According to r²SCAN+rVV10 with independent particles and HSE06's gap, where absorption reaches 1 per μm, BaHgS2 (Pmc21) (on the r2SCAN+rVV10 structure) (remark: by direct transitions alone, 0.08 eV above the indirect gap) has a computed optical gap of 2.05 eV.

In experiments on FeSe (P4/nmm), the formation enthalpy is -69 kJ/mol, or -0.358 eV/atom (298 K). According to r²SCAN+rVV10, tetragonal FeSe has a formation energy of -0.4 eV per atom.

At the r²SCAN+D4 level, L12 ScPt₃ shows a magnetic moment of 0.0 μB per atom.

When BaCO3 (Pnma) is measured, the volume is 15.22 Å³/atom (diffraction). According to LAK, aragonite-type BaCO₃ has a volume of 16 Å³ per atom.

According to SCAN, monoclinic TlAsSe₂ (#14) has a lattice constant a of 6.325 Å, a lattice constant b of 24.101 Å, a lattice constant c of 12.633 Å and a cell angle β of 108.91 degrees.

At the r2SCAN meta-GGA level, Cs2KMnF6 (Fm-3m) shows a spin moment of Mn of 3.26 μB.

At the revPBE+D3 level, rhombohedral TlBiS₂ (#166) shows a formation energy of -0.5 eV per atom.

Experiment gives ZnBr2 (I41/acd) a volume of 29.42 Å³/atom (diffraction). According to optB88-vdW, tetragonal ZnBr₂ (#142) has a volume of 29 Å³ per atom.

Experimentally, ErSi (Cmcm) has a volume of 20.49 Å³/atom (diffraction). According to vdW-DF-cx, orthorhombic ErSi (#63) has a volume of 20 Å³ per atom.

At the revPBE level, cubic Ca₃Cr₂Si₃O₁₂ (#230) (remark: in its own antiferromagnetic order) shows a magnetic moment of 0.0 μB per atom.

In experiments on FeWO4 (P2/c), the volume is 11.13 Å³/atom (diffraction). At the BEEF-vdW level, ferberite (FeWO4) (P2/c) shows a volume of 11 Å³ per atom.

At the DFT-LDA level, orthorhombic KTiO(AsO₄) (#33) shows an electronic permittivity of 3.86.